Simulation summary

1. Zr4O7(O2) (space group P1), (-111) surface: r2SCAN surface energy 0.91 J/m²
2. Rb4RuF6 (space group R-3c, no. 167): r2SCAN net moment 0.00 μB per atom
3. K10Ge(PO4)4 (space group P1, no. 1): r2SCAN volume 16.9 Å³ per atom
4. CuBe2 (space group Fd-3m), (311) surface: r2SCAN work function 4.96 eV
5. ZnCr2N3 (space group Immm, no. 71): r2SCAN largest atomic moment 2.11 μB, magnetisation 0.00 T, size of the spin polarisation at Fermi level 0.00 %, lead of parallel spins over the best other order -26 meV per magnetic atom
6. Sr7Sn2Bi2 (space group R-3m, no. 166): r2SCAN density 4.57 g/cm³, energy above competing phases 25 meV/atom, cohesive energy 3.04 eV/atom
7. Cu2Ta2TeSe3 (space group P3m1, no. 156): r2SCAN shear modulus 49 GPa, Young's modulus 126 GPa
8. Be2B3C2N7(0001) surface (space group P1, no. 1): r2SCAN+rVV10 surface energy 0.21 J/m²
9. TmOs2Si2 (space group I4/mmm): r2SCAN phonon-limited resistivity at 300 K along the best direction in r2SCAN 16.68 μΩ cm, ratio of the highest to the lowest resistivity by direction in r2SCAN 1.28, phonon-limited resistivity at 77 K by Ziman's formula 3.33 μΩ cm, rise of the phonon-limited resistivity with temperature at 300 K in r2SCAN 0.369 % per K, Drude lifetime of the electrons at 300 K in r2SCAN 10.9 fs, plasma energy in r2SCAN 4.79 eV
10. SnSe2 (space group Fd-3m), temperature: 300: Boltzmann equation in PET-MAD, on a structure that the potential relaxed and DFT didn't share of the lattice thermal conductivity that is tunnelling between modes at 300 K by the Boltzmann equation in a learned potential 7.00 %, share of the heat-carrying phonons' scattering that is by four-phonon collisions at 300 K by the Boltzmann equation in a learned potential 4.0 %, free path beyond which half of the heat is carried at 300 K by the Boltzmann equation in a learned potential 54.8 nm, lattice thermal conductivity along a at 300 K by the Boltzmann equation in a learned potential 3.59 W/(m K), lattice thermal conductivity along b at 300 K by the Boltzmann equation in a learned potential 3.59 W/(m K), lattice thermal conductivity along c at 300 K by the Boltzmann equation in a learned potential 3.59 W/(m K) [experiment: SnSe2 (P-3m1): thermal conductivity 6.9 W/(m K) (single crystal, in the basal plane, 300 K, laser flash), thermal conductivity 0.9 W/(m K) (single crystal, along c, 300 K, laser flash)]
11. VReS4 (space group Pbcm, no. 57): r2SCAN+rVV10 bulk modulus 56 GPa
12. MgGa2Al4SiN8 (space group Pm, no. 6): HSE06 calculated band gap with spin-orbit coupling 4.39 eV
13. Sc3HfN4 (space group Cmmm, no. 65): r2SCAN root-mean-square Fermi velocity 8.80 10⁵ m/s, plasma frequency along a 5.23 eV, plasma frequency along b 5.02 eV, plasma frequency along c 5.22 eV
14. Zn2SnSiSb4 (space group I-4, no. 82): HSE06 calculated least direct gap 0.92 eV, calculated band gap with spin-orbit coupling 0.69 eV, density 5.37 g/cm³, energy above competing phases 31 meV/atom
15. Ca2Sc4SiSe5 (space group P2/m, no. 10): r2SCAN density 4.27 g/cm³, energy above competing phases 20 meV/atom, cohesive energy 4.97 eV/atom, states at Fermi level 0.27 per eV per atom
16. Sc2O2Te (space group P-3m1, no. 164), temperature: 300: r2SCAN share of the heat-carrying phonons' scattering that is by four-phonon collisions at 300 K by the Boltzmann equation in r2SCAN 5.0 %, free path beyond which half of the heat is carried at 300 K by the Boltzmann equation in r2SCAN 31.3 nm, rise in the lattice thermal conductivity in r2SCAN at 300 K with one isotope of each element 1.7 %
17. vaterite LuBO3(010) surface (space group C2/c, no. 15): r2SCAN surface energy 0.95 J/m²
18. Mo3Sb2Te3(201) surface (space group C2/m, no. 12): r2SCAN+rVV10 (remark: perhaps lowered by a distortion) surface energy 0.20 J/m²
19. ordered Cd0.5Zn0.5Sb2 (space group F222, no. 22): HSE06 calculated least direct gap 0.59 eV
20. HfGeTe (space group P4/nmm, no. 129): r2SCAN, intrinsic part, bands filled at 300 K spin Hall conductivity in r2SCAN with the spin along its own flow 54 ħ/e S/cm, spin Hall conductivity in r2SCAN -242 ħ/e S/cm
21. TiWO5 (space group P-1, no. 2): r2SCANh, of the electrons alone, at long wavelengths birefringence 0.225, refractive index 2.369
22. Hf2TiO6 (space group Pbcn, no. 60): r2SCAN energy of formation -3.62 eV per atom
23. K2Li2Ba4Ag4Po3Te9 (space group P1): r2SCAN+rVV10 shear modulus 20 GPa, Young's modulus 50 GPa
24. Sr7CaTa6V2O24 (space group R32, no. 155), wavelength: 555, thickness: 200: r2SCAN contrast of the reflectance between polarisations at 555 nm 1 points